First-principles data

According to DFT-r2SCAN, Ca2AlSi (Amm2) has an atomic volume of 26.0 Å^3/atom.
At the DFT-r2SCAN level, zirconium carbosulfide MAX phase shows a formation energy per atom of -1.60 eV/atom.
At the SevenNet-0 (machine-learned potential) level, Fe₃GaNi₄ (P4/mmm, #123) shows a lowest zone-center optical phonon frequency (negative if imaginary) of 119.1 cm-1.
According to DFT-HSE06, CdPb₄S₃Se₂ (I4mm, #107) has a computed minimum direct band gap of 1.070 eV.
At the r2SCAN+D3(BJ) level, CaSiPAs (I212121) shows a formation energy per atom of -0.76 eV/atom.
At the DFT-HSE06 level, CuAu-ordered Ga₀.₅Al₀.₅N (+3.38% shear strain between [100] and [001]) shows a computed minimum direct band gap of 4.107 eV.
According to mBJ, GeN₄Sc₂Zn (I-4, #82) has a computed minimum direct band gap of 3.947 eV.
At the PBE0 level, Ag₂MgSnTe₄ (I-4, #82) (-1.2% uniaxial strain along [100]) shows a computed minimum direct band gap of 1.735 eV.
According to DFT-r2SCAN, InS₂Y (P6₃/mmc, #194) has a formation energy per atom of -1.65 eV/atom.
At the HSEsol level, AsAu₂BBa (I4mm, #107) shows an atomic volume of 23.1 Å^3/atom.
At the MACE-MPA-0 (machine-learned potential) level, Al₄Cr₃Cu₄W (I4mm, #107) shows a polycrystalline transverse sound velocity of 3.167 km/s and a Debye temperature derived from elastic moduli of 447.3 K.
At the DFT-PBEsol level, ordered SnPbS₁.₅Se₀.₅ (Pmmm, #47) shows a bulk modulus B of 59 GPa.
According to AM05, Sc₂CH₂ (P-3m1, #164) has a density of states N(E) averaged over approximately EF ± 0.2 eV of 0.144 states/eV per atom.
At the DFT-PBEsol level, GePb₅Sn₂ (Pm, #6) (+4.5% biaxial strain in the (001) plane, other dimensions held) (remark: without LO-TO splitting) shows a highest-frequency Γ mode without LO–TO splitting of 152 cm-1.
According to WC, AlHfNiPd (P6₃mc, #186) has a density of states N(E) averaged over approximately EF ± 0.2 eV of 0.597 states/eV per atom.
At the HSE12s level, BeMgTe₃Zn (Imm2, #44) shows a computed bandgap of 2.86 eV.
According to DFT-r2SCAN, Bi₂O₆PbSn (R3, #146) has a formation energy per atom of -1.35 eV/atom.
According to PET-OMat-S (machine-learned potential), Pd5Ge (C2/m) has a lowest zone-center optical phonon frequency (negative if imaginary) of 67.84 cm-1.
At the DFT-HSE06 level, Rh4NiPtAl6 (I4/mmm) shows an atomic volume of 13.1 Å^3/atom.
At the AM05 level, Cl₆Cu₂NaSc (R-3, #148) shows a highest Γ-point phonon frequency of the simulation cell of 309.0 cm-1.
At the r2SCAN+D3(BJ) level, cubic double perovskite strontium magnesium molybdate shows a highest Γ-point phonon frequency of the simulation cell of 853.6 cm-1.
At the DFT-PBEsol level, CdHgZn4Te6 (P3m1) shows an atomic volume of 30.0 Å^3/atom.
According to DFT-PBEsol, O₄SbY (I4₁/amd, #141) has a formation energy per atom of -2.28 eV/atom.
At the DFT-r2SCAN level, HfZr2Co3Ni3Ga3 (Imm2) (remark: doubtful: the cells may be in different spin or electronic states, so their differences needn't come from the stated change) shows a HfCoNiGa–ZrCoNiGa mixing energy (F-43m endmembers as reference) of -28.89 meV atom⁻¹.
According to DFT-HSE06, GaIn3As3Sb (P3m1) has a formation energy per atom of -0.29 eV/atom.
At the DFT-HSE06 level, KInS2 (P3m1) shows a mass density of 3.455 g cm⁻³, an avg. NN distance rNN of 2.744 Å, a lattice parameter a of 3.920 Å, a lattice constant c of 7.874 Å and a mean bond length between the K site and its 4 nearest neighbours of 3.042 Å.
At the DFT-PBEsol level, Heusler InPd₂Y shows an atomic volume of 18.7 Å^3/atom.
According to DFT-r2SCAN, C₃Hf₂NTi₄ (C2, #5) has a mass density of 7.672 g cm⁻³, an avg. NN distance rNN of 2.138 Å, a lattice parameter a of 5.283 Å, a lattice constant b of 9.683 Å, a lattice constant c of 5.282 Å and a β (conventional cell) of 106.5 deg.
At the DFT-r2SCAN level, Ga₂In (R-3m, #166) (remark: doubtful: two programs disagree under PBEsol) shows an avg. NN distance rNN of 2.730 Å.
According to DFT-PBEsol, CuAlGaS3Br (Cm) (+4.5% shear strain between [001] and [010]) (remark: without LO-TO splitting) has a highest-frequency Γ mode without LO–TO splitting of 449 cm-1.
As measured, MgCu2SiS4 (Pmn21) has a band gap of 3.2 eV (powder, UV/Vis/NIR diffuse reflectance). At the PBE0 level, MgCu2SiS4 (I-42m) shows a computed minimum direct band gap of 3.671 eV.
At the HISS+SOC level, Al2AsSb (Pmn21) shows a computed bandgap of 1.63 eV.